Boltzmann equation in r²SCAN gives CsIrTaO6 in Imma (temperature: 300) (remark: without scattering by spins) a r2SCAN direction-averaged lattice thermal conductivity κ_L at 300 K of 4.32 W m-1 K-1, a worst-direction phonon thermal conductivity k_ph at 300 K (Boltzmann transport, r2SCAN) of 4.22 W m-1 K-1 and a ratio of maximum to minimum directional lattice thermal conductivity at 300 K from the Boltzmann transport equation with the r2SCAN functional of 1.06. Boltzmann equation in r²SCAN predicts that HfOSe in P213 (temperature: 300) has a r2SCAN direction-averaged lattice thermal conductivity κ_L at 300 K of 7.9 W m-1 K-1, a worst-direction phonon thermal conductivity k_ph at 300 K (Boltzmann transport, r2SCAN) of 7.95 W m-1 K-1, a ratio of maximum to minimum directional lattice thermal conductivity at 300 K from the Boltzmann transport equation with the r2SCAN functional of 1.00, a mean phonon Γ/ω at 300 K (r2SCAN BTE) of 0.61 % and a relative coherence contribution to the lattice thermal conductivity at 300 K (BTE, r2SCAN) of 1.19 %. Boltzmann equation in r²SCAN predicts that GaAl2As3 in P3m1 (temperature: 300) has a r2SCAN direction-averaged lattice thermal conductivity κ_L at 300 K of 46.2 W m-1 K-1, a worst-direction phonon thermal conductivity k_ph at 300 K (Boltzmann transport, r2SCAN) of 37.17 W m-1 K-1, a ratio of maximum to minimum directional lattice thermal conductivity at 300 K from the Boltzmann transport equation with the r2SCAN functional of 1.36, a mean phonon Γ/ω at 300 K (r2SCAN BTE) of 0.31 % and a relative coherence contribution to the lattice thermal conductivity at 300 K (BTE, r2SCAN) of 0.30 %. Boltzmann equation in r²SCAN predicts that MgTe2 in Pnnm (temperature: 300) has a r2SCAN direction-averaged lattice thermal conductivity κ_L at 300 K of 3.47 W m-1 K-1, a worst-direction phonon thermal conductivity k_ph at 300 K (Boltzmann transport, r2SCAN) of 2.58 W m-1 K-1, a ratio of maximum to minimum directional lattice thermal conductivity at 300 K from the Boltzmann transport equation with the r2SCAN functional of 1.92, a mean phonon Γ/ω at 300 K (r2SCAN BTE) of 2.40 % and a relative coherence contribution to the lattice thermal conductivity at 300 K (BTE, r2SCAN) of 2.25 %. Boltzmann equation in r²SCAN predicts that NbBO4 in I4_1/amd (temperature: 300) has a r2SCAN direction-averaged lattice thermal conductivity κ_L at 300 K of 38.4 W m-1 K-1, a worst-direction phonon thermal conductivity k_ph at 300 K (Boltzmann transport, r2SCAN) of 34.55 W m-1 K-1, a ratio of maximum to minimum directional lattice thermal conductivity at 300 K from the Boltzmann transport equation with the r2SCAN functional of 1.34, a mean phonon Γ/ω at 300 K (r2SCAN BTE) of 0.65 % and a relative coherence contribution to the lattice thermal conductivity at 300 K (BTE, r2SCAN) of 1.21 %. Boltzmann equation in r²SCAN predicts that barium antimonate in P-31m (temperature: 300) has a r2SCAN direction-averaged lattice thermal conductivity κ_L at 300 K of 8.38 W m-1 K-1, a worst-direction phonon thermal conductivity k_ph at 300 K (Boltzmann transport, r2SCAN) of 3.94 W m-1 K-1, a ratio of maximum to minimum directional lattice thermal conductivity at 300 K from the Boltzmann transport equation with the r2SCAN functional of 2.69, a mean phonon Γ/ω at 300 K (r2SCAN BTE) of 0.90 % and a relative coherence contribution to the lattice thermal conductivity at 300 K (BTE, r2SCAN) of 2.00 %. Boltzmann equation in r²SCAN gives BaLa3LuSi3O13 in P6_3 (temperature: 300) a r2SCAN direction-averaged lattice thermal conductivity κ_L at 300 K of 2.27 W m-1 K-1, a worst-direction phonon thermal conductivity k_ph at 300 K (Boltzmann transport, r2SCAN) of 2.19 W m-1 K-1, a ratio of maximum to minimum directional lattice thermal conductivity at 300 K from the Boltzmann transport equation with the r2SCAN functional of 1.12, an average frequency-normalised phonon broadening at 300 K at the r2SCAN level of 2.3 % and a relative coherence contribution to the lattice thermal conductivity at 300 K (BTE, r2SCAN) of 19.42 %. Boltzmann equation in r²SCAN gives chalcopyrite magnesium germanium phosphide (temperature: 300) a r2SCAN direction-averaged lattice thermal conductivity κ_L at 300 K of 23.7 W m-1 K-1, a worst-direction phonon thermal conductivity k_ph at 300 K (Boltzmann transport, r2SCAN) of 22.57 W m-1 K-1, a ratio of maximum to minimum directional lattice thermal conductivity at 300 K from the Boltzmann transport equation with the r2SCAN functional of 1.15, a mean phonon Γ/ω at 300 K (r2SCAN BTE) of 0.67 % and a relative coherence contribution to the lattice thermal conductivity at 300 K (BTE, r2SCAN) of 0.93 %. Boltzmann equation in r²SCAN predicts that Mg2GaNbO6 in R3 (temperature: 300) has a r2SCAN direction-averaged lattice thermal conductivity κ_L at 300 K of 4.6 W m-1 K-1, a worst-direction phonon thermal conductivity k_ph at 300 K (Boltzmann transport, r2SCAN) of 4.39 W m-1 K-1, a ratio of maximum to minimum directional lattice thermal conductivity at 300 K from the Boltzmann transport equation with the r2SCAN functional of 1.08, a mean phonon Γ/ω at 300 K (r2SCAN BTE) of 3.10 % and a relative coherence contribution to the lattice thermal conductivity at 300 K (BTE, r2SCAN) of 12.00 %. Boltzmann equation in r²SCAN predicts that Mg2W3O8 in P6_3mc (temperature: 300) has a r2SCAN direction-averaged lattice thermal conductivity κ_L at 300 K of 20.0 W m-1 K-1, a worst-direction phonon thermal conductivity k_ph at 300 K (Boltzmann transport, r2SCAN) of 11.28 W m-1 K-1, a ratio of maximum to minimum directional lattice thermal conductivity at 300 K from the Boltzmann transport equation with the r2SCAN functional of 2.15, a mean phonon Γ/ω at 300 K (r2SCAN BTE) of 0.71 % and a relative coherence contribution to the lattice thermal conductivity at 300 K (BTE, r2SCAN) of 1.29 %. Boltzmann equation in r²SCAN predicts that MgAl2SiAs4 in I-4 (temperature: 300) has a r2SCAN direction-averaged lattice thermal conductivity κ_L at 300 K of 35.5 W m-1 K-1, a worst-direction phonon thermal conductivity k_ph at 300 K (Boltzmann transport, r2SCAN) of 32.31 W m-1 K-1, a ratio of maximum to minimum directional lattice thermal conductivity at 300 K from the Boltzmann transport equation with the r2SCAN functional of 1.15, a mean phonon Γ/ω at 300 K (r2SCAN BTE) of 0.39 % and a relative coherence contribution to the lattice thermal conductivity at 300 K (BTE, r2SCAN) of 0.20 %. Boltzmann equation in r²SCAN predicts that Bi7TaO16 in P-1 (temperature: 300) has a r2SCAN direction-averaged lattice thermal conductivity κ_L at 300 K of 3.28 W m-1 K-1, a worst-direction phonon thermal conductivity k_ph at 300 K (Boltzmann transport, r2SCAN) of 2.34 W m-1 K-1, a ratio of maximum to minimum directional lattice thermal conductivity at 300 K from the Boltzmann transport equation with the r2SCAN functional of 1.80, an average frequency-normalised phonon broadening at 300 K at the r2SCAN level of 2.6 % and a relative coherence contribution to the lattice thermal conductivity at 300 K (BTE, r2SCAN) of 13.68 %. Boltzmann equation in r²SCAN gives MgGeN2 in I-42d (temperature: 300) a r2SCAN direction-averaged lattice thermal conductivity κ_L at 300 K of 67.3 W m-1 K-1, a worst-direction phonon thermal conductivity k_ph at 300 K (Boltzmann transport, r2SCAN) of 65.56 W m-1 K-1, a ratio of maximum to minimum directional lattice thermal conductivity at 300 K from the Boltzmann transport equation with the r2SCAN functional of 1.08, a mean phonon Γ/ω at 300 K (r2SCAN BTE) of 0.37 % and a relative coherence contribution to the lattice thermal conductivity at 300 K (BTE, r2SCAN) of 0.56 %. Boltzmann equation in r²SCAN gives Mg2SnAs2Se in I-4m2 (temperature: 300) a r2SCAN direction-averaged lattice thermal conductivity κ_L at 300 K of 14.6 W m-1 K-1, a worst-direction phonon thermal conductivity k_ph at 300 K (Boltzmann transport, r2SCAN) of 9.17 W m-1 K-1, a ratio of maximum to minimum directional lattice thermal conductivity at 300 K from the Boltzmann transport equation with the r2SCAN functional of 1.88, a mean phonon Γ/ω at 300 K (r2SCAN BTE) of 0.69 % and a relative coherence contribution to the lattice thermal conductivity at 300 K (BTE, r2SCAN) of 0.44 %. Boltzmann equation in r²SCAN gives B4AsP3 in P-43m (temperature: 300) a r2SCAN direction-averaged lattice thermal conductivity κ_L at 300 K of 334.9 W m-1 K-1, a worst-direction phonon thermal conductivity k_ph at 300 K (Boltzmann transport, r2SCAN) of 334.90 W m-1 K-1, a ratio of maximum to minimum directional lattice thermal conductivity at 300 K from the Boltzmann transport equation with the r2SCAN functional of 1.00, a mean phonon Γ/ω at 300 K (r2SCAN BTE) of 0.14 % and a relative coherence contribution to the lattice thermal conductivity at 300 K (BTE, r2SCAN) of 0.12 %. Boltzmann equation in r²SCAN gives TiSnO4 in Cmm2 (temperature: 300) a r2SCAN direction-averaged lattice thermal conductivity κ_L at 300 K of 13.1 W m-1 K-1, a worst-direction phonon thermal conductivity k_ph at 300 K (Boltzmann transport, r2SCAN) of 8.95 W m-1 K-1, a ratio of maximum to minimum directional lattice thermal conductivity at 300 K from the Boltzmann transport equation with the r2SCAN functional of 1.94, a mean phonon Γ/ω at 300 K (r2SCAN BTE) of 3.20 % and a relative coherence contribution to the lattice thermal conductivity at 300 K (BTE, r2SCAN) of 4.00 %. Boltzmann equation in r²SCAN predicts that yttrium orthoaluminate in P6_3cm (temperature: 300) has a r2SCAN direction-averaged lattice thermal conductivity κ_L at 300 K of 9.3 W m-1 K-1, a worst-direction phonon thermal conductivity k_ph at 300 K (Boltzmann transport, r2SCAN) of 8.28 W m-1 K-1, a ratio of maximum to minimum directional lattice thermal conductivity at 300 K from the Boltzmann transport equation with the r2SCAN functional of 1.39, a mean phonon Γ/ω at 300 K (r2SCAN BTE) of 2.57 % and a relative coherence contribution to the lattice thermal conductivity at 300 K (BTE, r2SCAN) of 8.69 %. When YAlO3 (orthorhombic, Pnma) is measured, the thermal conductivity is 11 W/(m K) (single crystal, 300 K, undoped). Boltzmann equation in r²SCAN gives α-LiAlO2 in R-3m (temperature: 300) a r2SCAN direction-averaged lattice thermal conductivity κ_L at 300 K of 23.9 W m-1 K-1, a worst-direction phonon thermal conductivity k_ph at 300 K (Boltzmann transport, r2SCAN) of 10.85 W m-1 K-1, a ratio of maximum to minimum directional lattice thermal conductivity at 300 K from the Boltzmann transport equation with the r2SCAN functional of 2.80, a mean phonon Γ/ω at 300 K (r2SCAN BTE) of 1.41 % and a relative coherence contribution to the lattice thermal conductivity at 300 K (BTE, r2SCAN) of 1.69 %. Experimentally, LiAlO2 (P41212) has a thermal conductivity of 13.5 W/(m K) (300 K, experimental value quoted from Ortiz et al.). Boltzmann equation in r²SCAN gives CsFeAl2F9 in C2/c (temperature: 300) (remark: without scattering by spins) a r2SCAN direction-averaged lattice thermal conductivity κ_L at 300 K of 2.45 W m-1 K-1, a worst-direction phonon thermal conductivity k_ph at 300 K (Boltzmann transport, r2SCAN) of 1.98 W m-1 K-1 and a ratio of maximum to minimum directional lattice thermal conductivity at 300 K from the Boltzmann transport equation with the r2SCAN functional of 1.48. Boltzmann equation in r²SCAN predicts that ZrSiO4 in I41/amd (temperature: 300) has a r2SCAN direction-averaged lattice thermal conductivity κ_L at 300 K of 21.1 W m-1 K-1, a worst-direction phonon thermal conductivity k_ph at 300 K (Boltzmann transport, r2SCAN) of 19.75 W m-1 K-1, a ratio of maximum to minimum directional lattice thermal conductivity at 300 K from the Boltzmann transport equation with the r2SCAN functional of 1.20, a mean phonon Γ/ω at 300 K (r2SCAN BTE) of 0.89 % and a relative coherence contribution to the lattice thermal conductivity at 300 K (BTE, r2SCAN) of 1.73 %. As measured, it has a thermal conductivity of 0.05 W/(cm K) (zircon, ceramic). Boltzmann equation in r²SCAN gives YTiSbO6 in Pna2_1 (temperature: 300) a r2SCAN direction-averaged lattice thermal conductivity κ_L at 300 K of 8.36 W m-1 K-1, a worst-direction phonon thermal conductivity k_ph at 300 K (Boltzmann transport, r2SCAN) of 6.76 W m-1 K-1, a ratio of maximum to minimum directional lattice thermal conductivity at 300 K from the Boltzmann transport equation with the r2SCAN functional of 1.45, an average frequency-normalised phonon broadening at 300 K at the r2SCAN level of 1.3 % and a relative coherence contribution to the lattice thermal conductivity at 300 K (BTE, r2SCAN) of 6.64 %. Boltzmann equation in r²SCAN predicts that MgZnAl4S8 in F-43m (temperature: 300) has a r2SCAN direction-averaged lattice thermal conductivity κ_L at 300 K of 9.7 W m-1 K-1, a worst-direction phonon thermal conductivity k_ph at 300 K (Boltzmann transport, r2SCAN) of 9.73 W m-1 K-1, a ratio of maximum to minimum directional lattice thermal conductivity at 300 K from the Boltzmann transport equation with the r2SCAN functional of 1.00, a mean phonon Γ/ω at 300 K (r2SCAN BTE) of 1.46 % and a relative coherence contribution to the lattice thermal conductivity at 300 K (BTE, r2SCAN) of 5.58 %. Boltzmann equation in r²SCAN gives Nb2VMoSe6 in P6_322 (temperature: 300) (remark: without scattering by spins) a r2SCAN direction-averaged lattice thermal conductivity κ_L at 300 K of 9.6 W m-1 K-1, a worst-direction phonon thermal conductivity k_ph at 300 K (Boltzmann transport, r2SCAN) of 3.97 W m-1 K-1 and a ratio of maximum to minimum directional lattice thermal conductivity at 300 K from the Boltzmann transport equation with the r2SCAN functional of 3.13. Boltzmann equation in r²SCAN predicts that Mg2Ge3O8 in P6_3mc (temperature: 300) has a r2SCAN direction-averaged lattice thermal conductivity κ_L at 300 K of 13.3 W m-1 K-1, a worst-direction phonon thermal conductivity k_ph at 300 K (Boltzmann transport, r2SCAN) of 9.31 W m-1 K-1, a ratio of maximum to minimum directional lattice thermal conductivity at 300 K from the Boltzmann transport equation with the r2SCAN functional of 1.65, a mean phonon Γ/ω at 300 K (r2SCAN BTE) of 1.30 % and a relative coherence contribution to the lattice thermal conductivity at 300 K (BTE, r2SCAN) of 4.00 %.